Within r²SCAN, HfAg2 (space group P4/nmm) (remark: without LO-TO splitting) is found to have a highest Γ-point phonon frequency of 165 cm-1.

Bi2OS2 (space group Ibam) was studied in GGA-PBEsol (remark: without LO-TO splitting), where its highest Γ-point phonon frequency equals 441 cm-1.

Within GGA-PBEsol, BAl$_3$N$_2$As$_2$ (space group P3m1) (remark: without LO-TO splitting) is found to have a highest Γ-point phonon frequency of 753 cm-1.

SrPdNi (space group Imma) was studied in SevenNet-0 (machine-learned potential) (remark: without LO-TO splitting), where its highest Γ-point phonon frequency equals 183 cm-1.

Cd$_5$HgSe$_3$Te$_3$ (space group P3m1) was studied in Stillinger-Weber (force field) (remark: without LO-TO splitting), where its highest Γ-point phonon frequency equals 242 cm-1.

Sr$_2$Au (space group Fm-3m) was studied in GGA-PBEsol (remark: without LO-TO splitting), where its highest Γ-point phonon frequency equals 124 cm-1.

GaAl3BP5 (space group R3m) (+1% biaxial strain in the (0001) plane) was studied in GGA-PBEsol (remark: without LO-TO splitting), where its highest Γ-point phonon frequency equals 718 cm-1.

Within GGA-PBEsol, Rb$_2$AuH$_5$ (space group I4mm) (+3.6% biaxial strain in the (001) plane) (remark: without LO-TO splitting) is found to have a highest Γ-point phonon frequency of 2026 cm-1.

Within HISS, GaAlNP (space group P3m1) (remark: without LO-TO splitting) is found to have a highest Γ-point phonon frequency of 775 cm-1.

Li2PbGeS3Se (space group Cm) (+2% biaxial strain in the (010) plane, other dimensions held) was studied in GGA-PBEsol (remark: without LO-TO splitting), where its highest Γ-point phonon frequency equals 373 cm-1.

Within GGA-PBEsol, HfRhCuZn (space group I-4m2) (remark: without LO-TO splitting) is found to have a highest Γ-point phonon frequency of 203 cm-1.

CdO (cadmium oxide) (space group Fm-3m) (-1.5% biaxial strain in the (110) plane) was studied in GGA-PBEsol (remark: without LO-TO splitting), where its highest Γ-point phonon frequency equals 294 cm-1. Experimentally, unstrained CdO (rocksalt, Fm-3m) has a highest zone-centre phonon of 262 cm⁻¹ (infrared measurements).

Within GGA-PBEsol, Th$_2$NBiO (space group P3m1) (remark: without LO-TO splitting) is found to have a highest Γ-point phonon frequency of 475 cm-1.

Within HSE06+D3(BJ), Sb$_4$O$_2$S$_2$TeSe (space group Cm) (remark: without LO-TO splitting) is found to have a highest Γ-point phonon frequency of 608 cm-1.

Within HISS+SOC, CsBrF6 (space group R-3m) (+2.25% biaxial strain in the (11-20) plane) (remark: without LO-TO splitting) is found to have a highest Γ-point phonon frequency of 620 cm-1. In the lab, unstrained CsBrF6 (R-3) shows a highest zone-centre phonon of 562 cm⁻¹ (powder, Raman).

Within r2SCAN+D3(BJ)-ATM, KCd2InSe4 (space group I-42m) (remark: doubtful: it relaxed to a cell whose proportions differ from the given one's by over 8%; without LO-TO splitting) is found to have a highest Γ-point phonon frequency of 226 cm-1.

Within PET-OMat-S (machine-learned potential), HfTi$_2$N$_2$ (space group Immm) (at 10 GPa) (remark: without LO-TO splitting) is found to have a highest Γ-point phonon frequency of 634 cm-1.

ZnZr3Ti2 (space group P4/mmm) was studied in GGA-PBEsol (remark: without LO-TO splitting), where its highest Γ-point phonon frequency equals 230 cm-1.

Within GGA-PBEsol, TiNiCuAl (space group F-43m) (+1% biaxial strain in the (001) plane, other dimensions held) (remark: without LO-TO splitting) is found to have a highest Γ-point phonon frequency of 306 cm-1.

Within HISS, Ag$_2$AlAsS$_4$ (space group P1) (remark: doubtful: this method may have relaxed the cell to another structure than the given one; without LO-TO splitting) is found to have a highest Γ-point phonon frequency of 525 cm-1.

FeGe2 (space group I4/mcm) (-1.6% uniaxial strain along [001]) was studied in GGA-PBEsol (remark: without LO-TO splitting), where its highest Γ-point phonon frequency equals 322 cm-1.

Within MACE-MPA-0 (machine-learned potential), HfNb$_2$V$_3$N$_6$ (space group P312) (remark: without LO-TO splitting) is found to have a highest Γ-point phonon frequency of 548 cm-1.

Cu2ZnGeTe4 (space group I-4) (+1% uniaxial strain along [100]) was studied in r²SCAN (remark: without LO-TO splitting), where its highest Γ-point phonon frequency equals 213 cm-1.

Within LDA, SrPbSb$_2$O$_4$Cl$_2$ (space group Amm2) (remark: without LO-TO splitting) is found to have a highest Γ-point phonon frequency of 576 cm-1.

In2AlAs3 (space group P63mc) was studied in r²SCAN (remark: without LO-TO splitting), where its highest Γ-point phonon frequency equals 367 cm-1.

Within HSE, Zr3Cu2 (space group I4/mmm) (remark: without LO-TO splitting) is found to have a highest Γ-point phonon frequency of 221 cm-1.

Within HSE, BaAsF (space group Cmcm) (-2% biaxial strain in the (001) plane) (remark: without LO-TO splitting) is found to have a highest Γ-point phonon frequency of 258 cm-1.

Sc$_3$YAlN$_5$ (space group I4mm) was studied in HSE (remark: without LO-TO splitting), where its highest Γ-point phonon frequency equals 834 cm-1.

CrSi2 (space group I4/mmm) was studied in SevenNet-0 (machine-learned potential) (remark: without LO-TO splitting), where its highest Γ-point phonon frequency equals 438 cm-1. Measurements on CrSi2 (P6422) find a highest zone-centre phonon of 456 cm⁻¹ (single crystal, 295 K, circularly polarised Raman).

Within HSE, beta-MoGe2 (space group I4/mmm) (-1.6% uniaxial strain along [001]) (remark: without LO-TO splitting) is found to have a highest Γ-point phonon frequency of 291 cm-1.

GaAl$_3$AsP$_3$ (space group P3m1) was studied in GGA-PBEsol (remark: without LO-TO splitting), where its highest Γ-point phonon frequency equals 439 cm-1.

VHfCN (space group I4$_1$md) was studied in GGA-PBEsol (remark: without LO-TO splitting), where its highest Γ-point phonon frequency equals 713 cm-1.